Simulation summary

Task: estimate the r²SCAN+U result for Sr3ZnCoO6 [C2/c].
Answer: electron effective mass m* 14.00 m_0

Task: estimate the r2SCAN result for filled skutterudite Fe4P12Yb.
Answer: μ_Yb 0.32 μ_B and μ_Fe 0.35 μ_B

Q: What does r2SCAN give for CuP2Sc [Fmm2, no. 42]?
A: The unscreened Drude plasma frequency ħω_p is 3.41 eV, the minimum Drude plasma frequency over polarization directions is 1.68 eV, the energy of the lowest plasmon mode is 18.59 eV, the solar absorptivity of the opaque material is 49 %, the daylight transmission at 10 nm thickness is 21 % and the energy width ΔE of the hyperbolic window is 0.19 eV.

Task: estimate the HSE06 result for antiferroelectric NaCN [Pmmn].
Answer: theoretical bandgap energy 6.8 eV

Q: What does r²SCAN+U+rVV10 give for I4Mn3O4Sb2 [Cmce, no. 64]?
A: The ⟨q_Bader⟩(Mn) is 1.38 e, the ⟨q_Bader⟩(Sb) is 1.87 e, the ⟨q_Bader⟩(O) is -1.34 e and the ⟨q_Bader⟩(I) is -0.63 e.

Q: What does r2SCAN give for Bi2FeNiTi2 [I-42d, no. 122]?
A: The valence-band effective DOS at 300 K is 1.7e+20 cm⁻³, the spacing between the uppermost valence band and the next one of like spin is 0.00 eV and the separation of the valence-band edges of the two spin channels is 0.15 eV.

Q: What does r²SCAN+rVV10 give for AgCaSb2 [P4/nmm, no. 129]?
A: The Drude plasma frequency is 4.27 eV, the √⟨v_F²⟩ is 5.92 ×10⁵ m/s, the λ × ρ_0 is 17.3 ×10⁻¹⁶ Ω m², the lowest free-carrier plasma energy is 3.56 eV, the maximum plasma energy ħω_p is 4.59 eV and the ρλ along the most favorable axis is 15.7 ×10⁻¹⁶ Ω m².

Task: estimate the r²SCAN+U result for Cr2CuO4 [I4_1/amd, no. 141].
Answer: shear elastic modulus 82.7 GPa, Young's modulus 216 GPa, Poisson's ratio 0.31, ρ_calc 5.40 g/cm^3, bulk modulus 181 GPa and universal anisotropy index A^U 0.33
In experiments on it, the density is 5.4 g/cm³ (tetragonal spinel) and the bulk modulus is 152 GPa (powder, 300 K, diamond-cell X-ray diffraction in helium).

Q: What does r2SCAN give for CaP2Pt5 [Immm, no. 71]?
A: The reflectivity for light of wavelength 450 nm is 44 %, the reflectivity for light of wavelength 550 nm is 46 %, the reflectivity for light of wavelength 633 nm is 49 % and the reflectivity for light of wavelength 650 nm is 48 %.

Task: estimate the r2SCAN result for CaCoPt2Si2 [Cmmm].
Answer: ⟨q_Bader⟩(Ca) 1.44 e, ⟨q_Bader⟩(Co) -0.42 e, ⟨q_Bader⟩(Pt) -1.18 e and ⟨q_Bader⟩(Si) 0.67 e

Q: What does r²SCAN+rVV10 shifted to the HSE06 gap give for Br7INb3 [P3m1, no. 156]?
A: The theoretical absorption onset relative to the band gap is 0.08 eV, the lowest photon energy with direct absorption coefficient α_dir ≥ 10 μm⁻¹ is 1.23 eV, the α at 589 nm (direct transitions only) is 4.4 per μm and the η_max of an ideal 0.5 μm thick solar cell (direct transitions only) is 26.7 %.

Task: estimate the r²SCAN+rVV10 result for S6TiZr2 [C2/m, no. 12].
Answer: main component V_zz of the EFG tensor at Zr -1.47 ×10²¹ V/m², Zr quadrupolar asymmetry parameter η_Q 0.48, absolute value of the nuclear quadrupole coupling constant of zirconium 6.24 MHz, highest nuclear quadrupole resonance frequency of zirconium 1.80 MHz, main component V_zz of the EFG tensor at Ti -1.81 ×10²¹ V/m² and Ti quadrupolar asymmetry parameter η_Q 0.11

Task: estimate the r2SCAN result for OPRhY [P4/nmm, no. 129].
Answer: ρ_calc 6.36 g/cm^3

Task: estimate the r2SCAN result for F4MgSr [Cmc2_1, no. 36].
Answer: 2p-projected electron count per F site in the occupied bands 5.8 and mean energy of the filled fluorine 2p states measured from the valence band edge -1.14 eV

Task: estimate the r²SCAN+U result for CoMgO6Si2 [C2/c, no. 15].
Answer: energy above the ground-state hull 20 meV atom⁻¹ and ρ_calc 3.82 g/cm^3

Task: estimate the r2SCAN result for Ti2Pd3Cu2 [C2/m].
Answer: bulk modulus 176 GPa

Task: estimate the r2SCAN result for Y2Pt6B [R-3m] (remark: metallic, and in good metals electrons carry most of the heat).
Answer: bulk/shear modulus ratio 4.22, speed of longitudinal sound waves 4.04 km s⁻¹, transverse sound velocity 1.71 km s⁻¹, Debye-averaged speed of sound 1.94 km s⁻¹, Debye characteristic temperature 227 K and theoretical minimum κ_L 0.64 W m-1 K-1

Task: estimate the r²SCAN+rVV10 result for Br4Cs5H [I4/mmm, no. 139].
Answer: hole effective mass m_h* in the (001) plane 1.6 m_0

Q: What does r²SCAN+rVV10 give for Fr4O5Te [I4, no. 79]?
A: The ⟨q_Bader⟩(Fr) is 0.85 e, the ⟨q_Bader⟩(O) is -1.31 e and the ⟨q_Bader⟩(Te) is 3.16 e.

Q: What does r2SCAN give for CN2O2Y6 [C2/m, no. 12]?
A: The 2p-projected electron count per N site in the occupied bands is 4.1 and the centroid of the occupied N 2p PDOS (E_F = 0) is -3.75 eV.

Task: estimate the r2SCAN result for Co2LaZn [R-3m, no. 166].
Answer: average volume per atom 19 Å3/atom

Task: estimate the r2SCAN result for F4FrRh [C2/c, no. 15].
Answer: m_e* (DOS) 5.1 m_0, 300 K effective density of conduction-band states N_C 2.9e+20 cm⁻³, ΔE to next CB 0.98 eV, hole effective mass m_h* 5.2 m_0, m_dh* 9.2 m_0 and valence-band effective DOS at 300 K 7e+20 cm⁻³

Q: What does r2SCAN give for Ac2AgAu3 [Pmm2, no. 25]?
A: The ⟨q_Bader⟩(Ac) is 1.79 e, the ⟨q_Bader⟩(Ag) is -0.54 e and the ⟨q_Bader⟩(Au) is -1.01 e.

Q: What does r2SCAN give for Hf2Ni4Si4Ti [Immm, no. 71] (remark: metallic, and in good metals electrons carry most of the heat)?
A: The bulk/shear modulus ratio is 1.58, the speed of longitudinal sound waves is 6.40 km s⁻¹, the transverse sound velocity is 3.75 km s⁻¹, the Debye-averaged speed of sound is 4.16 km s⁻¹, the Debye characteristic temperature is 519 K and the theoretical minimum κ_L is 1.4 W m-1 K-1.

Task: estimate the r2SCAN result for LuGa(BO3)2 [R-3].
Answer: hole effective mass m_h* in the (001) plane 1.6 m_0 and hole eff. mass (c direction) 4.7 m_0

Q: What does r2SCAN give for Y7CoS5 [Cmcm]?
A: The ΔE_f is -1.8 eV/atom.

Task: estimate the r2SCAN result for BBaF2InO3 [P6_3/m, no. 176].
Answer: energy spacing of the two uppermost valence bands 0.00 eV

Task: estimate the r2SCAN result for CrNiPt6 [P4/mmm, no. 123].
Answer: net magnetization 0.0 μB/atom

Task: estimate the r2SCAN result for PtCuAu2 [P4/mmm].
Answer: Pt 5d PDOS at E_F (states/eV/Pt atom) 0.55, Cu 3d PDOS at E_F (states/eV/Cu atom) 0.22 and Au 5d PDOS at E_F (states/eV/Au atom) 0.20

Task: estimate the r²SCAN+U result for MnO5Te2 [P4_2/nbc, no. 133].
Answer: net magnetization 0.0 μB/atom

Q: What does r2SCAN give for F4HgRb2 [I4/mmm, no. 139]?
A: The m_e* (DOS) is 0.64 m_0, the 300 K effective density of conduction-band states N_C is 1.3e+19 cm⁻³, the ΔE to next CB is 3.67 eV, the hole effective mass m_h* is 0.95 m_0, the m_dh* is 2.4 m_0 and the valence-band effective DOS at 300 K is 9.5e+19 cm⁻³.

Task: estimate the r2SCAN result for Nb2O7Sr2 [C2/m, no. 12].
Answer: bulk/shear modulus ratio 3.67, speed of longitudinal sound waves 5.23 km s⁻¹, transverse sound velocity 2.34 km s⁻¹, Debye-averaged speed of sound 2.64 km s⁻¹, Debye characteristic temperature 300 K and theoretical minimum κ_L 0.81 W m-1 K-1